When trigonal Al2NP (P3m1) is calculated with DFT-PBE, the cell volume per atom is 15.3 Å^3/atom.

When lonsdaleite (carbon) (P6_3/mmc) is calculated with non-SCC DFTB+LJ (tight binding), the cell volume per atom is 5.8 Å^3/atom. In the lab, it shows a volume of 5.66 Å³/atom (diffraction).

We ran DFT-PBEsol on cubic InNaPbPt (F-43m) and found that its cell volume per atom is 20.3 Å^3/atom.

When tetragonal AsIn4PSb2 (P-42m) is calculated with PET-OMat-S+D3(BJ) (machine-learned potential), the cell volume per atom is 30.9 Å^3/atom.